Simulation summary

orthorhombic CrB by BLYP → formation energy -0.39 eV per atom; vs experimental value: formation enthalpy = -75.4 kJ/mol (orthorhombic)
HgIn2S4 [Fd-3m] by GGA-PBEsol → formation energy -0.51 eV per atom
rock-salt AgCl [Fm-3m] by vdW-DF2 → formation energy -0.72 eV per atom; vs experimental value: formation enthalpy = -127 kJ/mol (298.15 K)
YAg2 [I4/mmm] by GGA-PBE → formation energy -0.34 eV per atom; vs experimental value: formation enthalpy = -79.8 kJ/mol, or -0.2757 eV/atom (high-temperature direct synthesis calorimetry)
EuCdGeSe4 [Ama2] by r2SCANh → formation energy -1.07 eV per atom
hexagonal Pd2Ge by vdW-DF2 → formation energy -0.34 eV per atom
D022 TiAl3 by HSE → formation energy -0.43 eV per atom; vs experimental value: formation enthalpy = -148 kJ/mol (at 298 K, by direct reaction calorimetry)
L12 Pd3Sn by HSE06+D3 → formation energy -0.73 eV per atom
tetragonal Fe2B by PET-OMat (a learned potential that was trained on PBE), at its own relaxed structure and not DFT's → formation energy -0.31 eV per atom; vs experimental value: formation enthalpy = -71.2 kJ/mol (tetragonal)
FeAl2O4 [Fd-3m] by vdW-DF-cx → formation energy -2.52 eV per atom; vs experimental value: formation enthalpy = -1966.5 kJ/mol (hercynite, 298 K)
double perovskite Ca2AlTaO6 by r²SCAN → formation energy -3.37 eV per atom
1T-TiSe2 [P-3m1] by HSEsol → formation energy -1.30 eV per atom